DFT results

HSE06 run on Mg3Cr2F12 (P-421m, no. 113) finished: computed direct band gap = 5.31 eV
HSE06 run on Cu3AsS4 (P-43m, no. 215), treated as non-magnetic finished: computed direct band gap = 1.57 eV, calculated density = 3.33 g/cm³; vs lab value: Cu3AsS4 (Pmn21): smallest direct gap = 1.44 eV (optical and photocurrent spectra); Cu3AsS4 (enargite, Pmn21): density = 4.45 g/cm³ (specific gravity)
HSE06 run on RbCuZrS3 (P21/m, no. 11) finished: computed direct band gap = 1.39 eV, computed Eg (with SOC) = 1.33 eV; vs lab value: RbCuZrS3 (Cmcm): band gap = 1.44 eV (diffuse reflectance)
HSE06 run on Al2Cr2O9 (P-3m1, no. 164) finished: computed direct band gap = 3.56 eV
HSE06 run on AgZnAuSiS4 (I-4, no. 82) finished: computed direct band gap = 2.45 eV
r2SCAN+rVV10 run on Ba2Ag4Se5 (C2/m, no. 12) finished: computed direct band gap = 1.02 eV
HSE06 run on ordered Ge0.5Si0.5 (R-3m, no. 166) finished: computed direct band gap = 1.32 eV, computed Eg (with SOC) = 0.76 eV; vs lab value: Ge0.5Si0.5 (alloy, amorphous): optical gap = 1.43 eV (film, hydrogenated a-Si,Ge:H, about 50 at.% Ge, magnetron sputtered, Tauc plot)
HSE06 run on Ba2LaAlO5 (Pbcm, no. 57) finished: computed direct band gap = 5.33 eV, calculated density = 6.05 g/cm³, decomposition energy (negative if stable) = -8 meV atom⁻¹
HSE06 run on tetragonal strontium titanium oxide finished: computed direct band gap = 3.39 eV; vs lab value: band gap = 3.26 eV (perovskite, single crystal, 3 K, optical absorption)
HSE06 run on ordered WTe0.5S1.5 (P3m1, no. 156) finished: computed direct band gap = 1.26 eV, computed Eg (with SOC) = 0.78 eV
HSE06 run on TaVO5 (Cmcm, no. 63) finished: computed direct band gap = 3.74 eV, computed Eg (with SOC) = 3.66 eV
HSE06 run on HfZrO2S2 (Pmma) finished: computed direct band gap = 1.77 eV, computed Eg (with SOC) = 1.68 eV, calculated density = 7.51 g/cm³, decomposition energy (negative if stable) = 38 meV atom⁻¹
HSE06 run on Rh2Si3Te3 (Pc, no. 7) finished: computed direct band gap = 0.63 eV
HSE06+D3 run on YO(NO3) (C2/m) finished: computed direct band gap = 5.28 eV, computed Eg (with SOC) = 5.23 eV, calculated density = 3.55 g/cm³, decomposition energy (negative if stable) = 49 meV atom⁻¹
HSE06 run on Li13Zn4N7 (R3m) finished: computed direct band gap = 2.09 eV
r2SCAN+U run on Al3VO6 (C2/m, no. 12) finished: computed direct band gap = 1.66 eV
HSE06 run on Sc3As5O12 (I-43m, no. 217) finished: computed direct band gap = 4.58 eV
HSE06 run on ordered Mg0.25Zn0.75Te (I-42m, no. 121) finished: computed direct band gap = 2.39 eV; vs lab value: Mg0.25Zn0.75Te (alloy, F-43m): band gap = 2.4 eV (UV-vis-NIR transmittance)
HSE06 run on AgMg2AlSe4 (I-42m, no. 121) finished: computed direct band gap = 2.95 eV, computed Eg (with SOC) = 2.88 eV
HSE06 run on Hf3MoO9 (P-1, no. 2) finished: computed direct band gap = 4.12 eV
HSE06 run on Ca3Mn2Si3O12 (C2/c, no. 15) finished: computed direct band gap = 3.04 eV, calculated density = 3.83 g/cm³, decomposition energy (negative if stable) = 17 meV atom⁻¹
HSE06 run on thallous tungstate (Tl2WO4) (P-3m1, no. 164) finished: computed direct band gap = 4.41 eV, computed Eg (with SOC) = 4.00 eV
HSE06 run on trisilicon tetranitride (Si3N4) (C2/m, no. 12) finished: computed direct band gap = 4.65 eV; vs lab value: Si3N4 (Fd-3m): band gap = 5.05 eV
HSE06 run on ZnBe3Te4 (I-42m, no. 121) finished: computed direct band gap = 2.72 eV, computed Eg (with SOC) = 2.41 eV